DFT results

- C20H18 (space group C2), at 4.5 GPa: r2SCAN+D3(BJ) volume per atom 7.1 Å^3/atom [experiment: C20H18 (C2) at ambient pressure: volume = 9.16 Å³/atom (130 K, diffraction)]
- MgAu5Ag2 (space group I4/mmm), +1.5% biaxial strain in the (100) plane: EAM (force field) volume per atom 17.3 Å^3/atom
- Cu₂CaSiSSe₃ (space group Cm, No. 8): r2SCAN meta-GGA bulk modulus 59 GPa
- MnCo (space group Pm-3m), +4.5% uniaxial strain along [001]: r2SCAN meta-GGA volume per atom 11.8 Å^3/atom
- Tl4MnSnF12 (space group R-3m), at 2 GPa: r2SCAN meta-GGA magnetic moment per atom 0.17 Bohr magnetons per atom
- chalcopyrite cadmium germanium diphosphide (space group I4̄2d, No. 122): r2SCAN meta-GGA calculated smallest direct gap 1.238 eV [experiment: band gap = 1.8 eV (chalcopyrite, 298 K)]
- Lu₃AlTe₆ (space group R3̄, No. 148): LAK calculated Eg 0.88 eV
- 21H-carborundum (space group P3m1, No. 156), (0001) in-plane biaxial strain of +2%: HSE06 hybrid DFT volume per atom 10.7 Å^3/atom [experiment: unstrained SiC (R3m): volume = 10.33 Å³/atom (diffraction)]
- KYHfTiO₆ (space group F4̄3m, No. 216): r2SCAN meta-GGA volume per atom 12.5 Å^3/atom
- Bi₃GaS₃Te₃ (space group Pm, No. 6), (001) in-plane biaxial strain of +2.4%: r2SCAN+rVV10 onset energy of strong light absorption (abs. coeff. 10/μm) 1.758 eV, reflectance (589 nm) 47.61 %, refractive index at a wavelength of 589 nm 5.043, k at 589 nm 1.409, refractive index at a wavelength of 193 nm 0.995, k at 193 nm 1.525
- Ir₃CuAl₃ (space group R3m, No. 160), (101̄0) in-plane biaxial strain of -1.2%: vdW-DF-C09 calculated Eg 0.00 eV
- Ba₄BiTe₂I (space group I4/mmm, No. 139): GGA-PBEsol calculated smallest direct gap 0.416 eV
- MgHf₂B₆ (space group P6/mmm, No. 191), at the lattice parameters of MgTi₂B₆: HSE06 hybrid DFT calculated Eg 0.00 eV
- PdNiSn₄ (space group P4/mmm, No. 123): SOGGA lowest zone-center optical phonon frequency (negative if imaginary) 75.33 cm^-1
- ordered Ga₀.₅In₀.₅P₀.₅As₀.₅ (space group I4̄m2, No. 119): r2SCAN meta-GGA energy relative to the Pmm2 ordering 10.41 meV atom⁻¹
- HfN (hafnium(III) nitride) (space group P6̄2m, No. 189): r2SCAN meta-GGA volume per atom 12.6 Å^3/atom [experiment: HfN (Fm-3m): volume = 11.53 Å³/atom (diffraction)]